Calculations on Zr2PtNiSi4 in Cmc21, #36 ((001) in-plane biaxial strain of +2.25%) with DFT (r2SCAN) yield an a-axis length of 6.187 Å, a b-axis lattice constant of 14.09 Å, a c of 5.939 Å, a volumetric mass density of 7.040 g/cc, a nearest-neighbor distance averaged over all atoms of 2.491 Å and a smallest first-neighbour distance of silicon of 2.375 Å.
With hybrid DFT (HSE06), we obtain for Ca3GeO in Imma, #74 a calculated band-gap energy of 0.62 eV. Measurements on Ca3GeO (Imma) find a band gap of 0.8 eV (powder, diffuse reflectance).
With DFT (r2SCAN), we obtain for TaCo in Pm-3m (-1% biaxial strain in the (001) plane) (remark: not the ground state) an avg. in-plane stress (+ = tension) of -3.359 GPa.
With DFT (r2SCAN), we obtain for CdSnO3 in R32 (on the lattice of ZnSnO3) an electron effective mass m* of 0.24 m_0.
With MACE-MPA-0 (machine-learned potential), we obtain for MoAg in R-3m, #166 a lowest Γ-point phonon frequency excluding acoustic modes (imaginary reported as negative) of 72.31 cm⁻¹.
With hybrid DFT (HSE06), we obtain for Hg2Zn3Se3Te2 in Cm, #8 a volumetric mass density of 6.520 g/cc, a nearest-neighbor distance averaged over all atoms of 2.551 Å, an a-axis length of 14.20 Å, a b-axis lattice constant of 4.278 Å, a c of 10.51 Å and an interaxial angle β in the conventional cell of 119.6 degrees.
With GFN1-xTB (tight binding), we obtain for Ir6Pt in C2/m, #12 a G_VRH of 79.99 GPa, a Hill Young's modulus EH of 211.3 GPa, a Poisson's ratio (Voigt–Reuss–Hill average) of 0.321, a polycrystalline longitudinal sound velocity of 3.854 km s⁻¹, a polycrystalline transverse sound velocity of 1.979 km s⁻¹ and an elastic-constant Debye temperature TD of 263.8 K.
With hybrid DFT (HSE06), we obtain for TiNiCu4Al2 in Pmmm a N(E) within ~0.2 eV of EF of 0.397 states/eV per atom.
Calculations on Ru2Co3PtAl6 in P4/mmm, #123 with PET-OMat-S (machine-learned potential) yield an atomic volume of 12.8 A^3/atom.
With DFT (PBEsol), we obtain for TlBiF6 in R-3, #148 an atomic volume of 16.6 A^3/atom.
Calculations on carbon diselenide in Cmce, #64 (P = 0.5 GPa) with rVV10 yield a calculated minimum direct energy gap of 1.628 eV.
With HISS, we obtain for Fe2Mn in P-3m1, #164 a calculated band-gap energy of 0.00 eV.
With MACE-MPA-0 (machine-learned potential), we obtain for LaPtBiO in P4/nmm (remark: doubtful: it relaxed to a cell whose proportions differ from the given one's by over 8%) a G_VRH of 13.49 GPa, a Hill Young's modulus EH of 36.76 GPa, an elastic modulus C11 of 85.15 GPa, an elastic modulus C12 of 48.23 GPa, an elastic modulus C13 of 45.00 GPa and an elastic modulus C33 of 38.34 GPa.
Calculations on PtPd2Te3Se3 in P3m1, #156 with MACE-MPA-0 (machine-learned potential) (remark: without LO-TO splitting) yield an ω_max(Γ) of 171 cm⁻¹.
With SevenNet-l3i5 (machine-learned potential), we obtain for Hf4Fe3Pt in Pmmm, #47 an atomic volume of 16.3 A^3/atom.
Calculations on YNiAl4Sn2 in R-3m with DFT (PBEsol) yield an elastic modulus C33 of 126.5 GPa, an elastic modulus C44 of 47.68 GPa, a Poisson's ratio (Voigt–Reuss–Hill average) of 0.276, a polycrystalline longitudinal sound velocity of 5.238 km s⁻¹, a polycrystalline transverse sound velocity of 2.915 km s⁻¹ and an elastic-constant Debye temperature TD of 352.4 K.
With SevenNet-l3i5 (machine-learned potential), we obtain for Zr5Rh4Co in P4/mmm, #123 an atomic volume of 17.7 A^3/atom.
Calculations on La3YLu2O9 in P3m1 (-3% biaxial strain in the (10-10) plane, other dimensions held) with DFT (PBEsol) yield an electron effective mass m* of 1.73 m_0.
Calculations on Pb7SnSe8 in Fm-3m, #225 with DFT (r2SCAN) yield a G_VRH of 29.82 GPa, a Hill Young's modulus EH of 75.05 GPa, an elastic modulus C11 of 129.0 GPa, an elastic modulus C12 of 13.14 GPa and an elastic modulus C44 of 18.47 GPa.
Calculations on In4GaB2P7 in Imm2, #44 ((010) in-plane biaxial strain of +3%) with hybrid DFT (HSE06) yield a calculated minimum direct energy gap of 1.110 eV and a 50th-percentile optical transition energy of 4.836 eV.
With DFT (r2SCAN), we obtain for Mg2RuAl in P63/mmc a N(E) within ~0.2 eV of EF of 0.476 states/eV per atom.
With SevenNet-0 (machine-learned potential), we obtain for CsLaSn2O6 in P4/mmm, #123 (uniaxial strain ∥ [001]: -0.5%) a strain energy Es of 0.233 meV atom⁻¹ and a longitudinal stress in uniaxial tension (+) or compression (−) of -1.044 GPa.
With PET-OMat-S (machine-learned potential), we obtain for Al4As3Sb in P-4m2, #115 an atomic volume of 25.1 A^3/atom.
With revTPSS, we obtain for TiCo4Pt in F-43m (remark: doubtful: it includes the strain energy of another functional's geometry) a formation energy from the elements of -0.27 eV per atom.
Calculations on SnPbGe2 in Pmc21 with DFT (PBEsol) yield an atomic volume of 29.8 A^3/atom.
With hybrid DFT (HSE06), we obtain for Hf2Co2Ag in P4/mbm a calculated band-gap energy of 0.00 eV.
With DFT-LDA, we obtain for D022 NbPd3 in I4/mmm, #139 (+2.4% (001) biaxial strain, out-of-plane dimension fixed) a N(E) within ~0.2 eV of EF of 0.490 states/eV per atom, a Fermi velocity averaged over the Fermi surface of 4.417 10⁵ m/s, a strain energy Es of 26.06 meV atom⁻¹ and an avg. in-plane stress (+ = tension) of 11.44 GPa.
Calculations on V5Pb in Cmmm with DFT (r2SCAN) yield a volumetric mass density of 8.613 g/cc, a nearest-neighbor distance averaged over all atoms of 2.548 Å, an a-axis length of 4.405 Å, a b-axis lattice constant of 12.52 Å, a c of 3.231 Å and an average distance from the Pb site to its 14 nearest neighbors of 2.909 Å.
Calculations on NbMoCr2N2 in P4mm, #99 ((001) in-plane biaxial strain of -1%) with WC yield a calculated band-gap energy of 0.00 eV.
Calculations on Ga5AlP2Sb4 in C2, #5 with DFT (PBEsol) yield a formation energy from the elements of -0.19 eV per atom.
Calculations on C5H4F2OS2 in C2/c, #15 ((100) in-plane biaxial strain of +0.5%) with r²SCAN+rVV10 (remark: doubtful) yield a hole effective mass (harmonic mean over directions) of 3.430 m_0.
Calculations on Sn3InO in Cmcm, #63 with DFT (r2SCAN) yield a volumetric mass density of 7.159 g/cc, a nearest-neighbor distance averaged over all atoms of 2.630 Å, an a-axis length of 3.241 Å, a b-axis lattice constant of 13.80 Å, a c of 10.11 Å and an average distance from the Sn site to its 2 nearest neighbors of 2.492 Å.